DFT results

Formula & Symmetry & Case & Theory & Remark & ε_inf & measured \\
\hline
(NH₄)₆Sb₄(SO₄)₃F₁₂ & P3 & - & B3LYP & it relaxed far from the starting structure & 2.32 & - \\
greenockite (cadmium monosulfide) & - & geometry optimized at the r²SCAN+rVV10 level & r2SCAN with spin-orbit coupling, by independent particles and with the shift to HSE06's gap & - & 5.19 & electronic permittivity 5.31 (wurtzite) \\
BaCoF₄ & Cmc2₁ & - & PBE+U & - & 2.53 & - \\
BaTe₄O₉ & C2/c & - & r²SCAN & - & 4.07 & - \\
holmium orthoferrite (HoFeO₃) & - & structure optimized with r2SCAN+U & HSE & on the structure from r²SCAN+U & 4.97 & - \\
BaSm₂ZnO₅ & Pnma & - & B3LYP & - & 4.02 & - \\
m-lanthanum orthoniobate & - & - & HSEsol & - & 4.28 & - \\
orthorhombic lanthanum gallium oxide & Pnma & structure relaxed with r2SCAN+D4 & r²SCAN & - & 4.63 & - \\
HgSb4S8 & C2/c & - & DFT-LDA & - & 14.3 & electronic permittivity 7 (livingstonite, 295 K) \\
alpha-caesium chloride & Pm-3m & - & HSE & - & 2.63 & electronic permittivity 2.6 (table mostly at 300 K) \\
zinc chromite & Fd-3m & at the r2SCAN-D3 optimized geometry & HSE & on the structure from r²SCAN+D3 & 4.36 & - \\
CaSi₂B₂O₈ & Pnma & - & RPBE & - & 2.78 & - \\
perovskite rubidium trifluoromanganate & Pm-3m & - & PBE0 & - & 2.25 & electronic permittivity 2.09 (single crystal, infrared reflectivity at room temperature) \\
tetragonal terbium(III) phosphate & - & - & GGA-PBEsol & - & 3.36 & - \\
gallium mononitride & - & structure relaxed with r2SCAN+D4 & r²SCAN & - & 5.38 & electronic permittivity 5.35 (wurtzite, high-frequency) \\
chalcopyrite cadmium silicon diarsenide & - & - & GGA-PBE & - & 14.3 & electronic permittivity 11.6 (in the basal plane) \\
Ba(N3)2 & P21/m & - & r²SCAN & - & 2.93 & - \\
α-lithium iodate & - & - & r²SCAN & - & 3.43 & electronic permittivity 3.06 (along c, measured optical dielectric tensor) \\
α-chromium sesquioxide & - & - & PBEsol+U & on the crystal relaxed again in that & 6.44 & electronic permittivity 6.5 (from n squared) \\
Sr₂CuO₂Br₂ & I4/mmm & geometry optimized at the r²SCAN+rVV10 level & r2SCAN+rVV10 with independent particles and r2SCAN+rVV10's gap & - & 5.55 & - \\
rutile SnO2 & P42/mnm & - & HSEsol & - & 3.88 & electronic permittivity 4.1 (approximate value) \\
rock-salt strontium monosulfide & Fm-3m & - & revPBE & - & 4.50 & electronic permittivity 4.36 (rock-salt) \\
NaCl-type barium monosulfide & - & geometry optimized at the r²SCAN+rVV10 level & r2SCAN+rVV10 with independent particles and G0W0's gap & - & 4.08 & electronic permittivity 4.64 (rock-salt) \\
KTP-type KTA & - & - & HSE06+D3 & - & 3.26 & - \\